| formula | symmetry | system | functional | remark | result | measured |
|---|---|---|---|---|---|---|
| Sb4O2S2TeSe | P-1 | P-1 order with 100% unlike pairs | HSE06+D3 | - | volume 24.1 Å³/atom | - |
| Au2AgSn | P4/mmm | - | GGA-PBEsol | - | lowest optical phonon at the zone centre (negative if imaginary) 59.90 cm⁻¹ | - |
| AgAlS2O8 | C2/m | - | HSE | - | onset of strong absorption (10 per μm) 8.550 eV; reflectance at 589 nm 5.319 %; refractive index at 589 nm 1.600; extinction coefficient at 589 nm 0.000; refractive index at 193 nm 1.733; extinction coefficient at 193 nm 0.005 | - |
| La4CoBi2 | Cmmm | - | BEEF-vdW | - | volume 31.6 Å³/atom | - |
| MnZrO3 | R3c, no. 161 | +1.5% biaxial strain in the (0001) plane | PET-OMat-S (machine-learned potential) | - | volume 12.7 Å³/atom | - |
| LuAlO3 | R3m, no. 160 | - | GGA-PBEsol | - | mean electron effective mass 1.26 m_e | - |
| La4IrSeS2 | P2/m | - | r²SCAN | - | density of states within about 0.2 eV of the Fermi level 0.714 states/eV per atom | - |
| NaHgSe | C2/m, no. 12 | - | HSE | - | theoretical band gap 1.92 eV | - |
| Pb3STeSe | C2/m, no. 12 | +2.4% biaxial strain in the (100) plane, other dimensions held | r²SCANh | - | theoretical smallest direct gap 1.197 eV; energy relative to the unstrained cell 10.27 meV/atom; mean in-plane stress, positive in tension 2.025 GPa | - |
| ReCoGe | P-62m, no. 189 | on the lattice of MnCoGe | r²SCAN | doubtful: it relaxed to a cell whose proportions differ from the given one's by over 8% | density of states within about 0.2 eV of the Fermi level 0.693 states/eV per atom; spin polarisation near the Fermi level 9.61 %; largest spin moment on one atom 1.363 μB | - |
| NbReSe4 | - | sheet | r²SCAN | - | mean distance to the nearest neighbour 2.529 Å; height between the outermost atoms 3.388 Å; lattice constant a 3.344 Å; lattice constant b 5.788 Å; mean distance from the Nb site to its 6 nearest neighbours 2.576 Å | - |
| BaLa2ZnS5 | I4/mcm, no. 140 | - | PET-OMat-S (machine-learned potential) | - | volume 24.6 Å³/atom | volume = 24.20 Å³/atom (diffraction) |
| Cd3Mg3S4Se2 | C2/m, no. 12 | - | MACE-MPA-0+D3(BJ) (machine-learned potential) | - | volume 19.5 Å³/atom | - |
| ScPt2Ga7 | I4/mmm, no. 139 | +1.2% biaxial strain in the (110) plane | r²SCAN | - | strain normal to the (110) plane -1.332 % | - |
| TiW2CrN4 | P3m1, no. 156 | P3m1 order with 9% unlike pairs | PBEsol+DMFT | - | theoretical band gap 0.00 eV | - |
| ordered In0.2Ga0.8P0.2Sb0.8 | I-4, no. 82 | on the lattice of InAl4PSb4 | r²SCAN | - | theoretical band gap 0.43 eV | - |
| Au8In2SnPbSb4 | Cmmm, no. 65 | - | r²SCAN+SOC | - | density of states within about 0.4 eV of the Fermi level 0.409 states/eV per atom | - |
| RuPtCu2Al2 | Fmm2 | - | rSCAN | - | density of states within about 0.2 eV of the Fermi level 0.488 states/eV per atom | - |
| NiPt3O8 | P-3m1 | +1.5% biaxial strain in the (0001) plane | rev-vdW-DF2 | - | theoretical band gap 0.53 eV | - |
| Ba2IrC6 | Fm-3m, no. 225 | - | r²SCAN | - | density of states within about 0.2 eV of the Fermi level 0.912 states/eV per atom | - |
| Lu3IrO | R-3c, no. 167 | - | GGA-PBEsol | - | volume 18.2 Å³/atom | - |
| B6As5Sb | Pm, no. 6 | -3% biaxial strain in the (100) plane | HSE | - | theoretical smallest direct gap 1.629 eV; hole mass (harmonic mean over directions) 0.236 m_e; energy relative to the unstrained cell 30.21 meV/atom; mean in-plane stress, positive in tension -11.79 GPa | - |
| Y2SiCrO8 | I-4, no. 82 | at 2 GPa | r²SCAN | - | change in volume -1.182 % | - |
| VCr2CoRh4 | I4/mmm, no. 139 | at 6 GPa | r²SCAN | doubtful | theoretical band gap 0.00 eV | - |